First-principles data

tetragonal FrMnP (P4/nmm) was studied in PBEsol (remark: without LO-TO splitting), where its top zone-centre optical mode equals 326 cm⁻¹. Within GAM, MgZn4SSe4 (I-4m2) is found to have a computed Eg of 1.60 eV. Within r2SCAN, orthorhombic Pb₃YTe₄ (Cmmm) is found to have a V/N of 34.3 Å³/atom. monoclinic Mo₃ReSe₄Te₄ (Pm) (+0.5% uniaxial strain along [010]) was studied in r2SCAN+rVV10, where its computed Eg equals 0.00 eV. Within HSE06, Hg5CrNi2O8 (P4/mmm) is found to have an average DOS within approximately ±0.4 eV of the Fermi level of 0.096 states/eV per atom, a spin polarisation in the vicinity of the Fermi level of -42.30 % and a largest single-site spin moment (m_max) of 2.584 μ_B. Within BLYP, orthorhombic Ga₂TaSbO₈ (Cmmm) (at 9 GPa) is found to have a computed smallest valence-to-conduction band gap at the same k-point of 1.873 eV. Within MACE-MPA-0 (machine-learned potential), trigonal zinc(II) sulfide (ZnS) (P3m1) is found to have a V/N of 20.2 Å³/atom. As measured, ZnS (10-layer polytype, P63mc) has a volume of 19.76 Å³/atom (diffraction). Within rVV10, hexagonal HfBi (P6₃/mmc) is found to have an average DOS within approximately ±0.2 eV of the Fermi level of 0.603 states/eV per atom. tetragonal ScTa₂Ga₄ (I4/mmm) was studied in rev-vdW-DF2, where its average DOS within approximately ±0.2 eV of the Fermi level equals 0.395 states/eV per atom. trigonal SrPb₂N₂ (P-3m1) (on the lattice of SrCa2N2) was studied in r2SCAN, where its elastic stiffness constant C11 equals 101.8 GPa, its elastic stiffness constant C12 equals 64.36 GPa, its elastic stiffness constant C13 equals 123.4 GPa, its elastic stiffness constant C33 equals 102.6 GPa and its elastic stiffness constant C44 equals 41.32 GPa. tetragonal Ru₂CoAl₃ (P4/mmm) was studied in PET-OMat-S (machine-learned potential), where its formation enthalpy equals -0.61 eV atom⁻¹. tetragonal LiGaGeO₄ (I-4) was studied in MACE-MPA-0 (machine-learned potential), where its formation enthalpy equals -2.00 eV atom⁻¹. Within PET-MAD-S 1.6 (machine-learned potential), monoclinic Ba₃Ag₂Sb₄ (C2/m) is found to have a V/N of 33.4 Å³/atom. triclinic Ag₂CdGeSe₂Te₂ (P1) was studied in PET-MAD-S 1.6 (machine-learned potential), where its formation enthalpy equals -0.21 eV atom⁻¹. Within PBEsol, rhombohedral La₆UO₁₂ (R-3) (+0.5% biaxial strain in the (0001) plane) is found to have a static relative permittivity of 18.1. La4IrO7 (C2/m) was studied in vdW-DF-cx, where its average DOS within approximately ±0.4 eV of the Fermi level equals 0.252 states/eV per atom.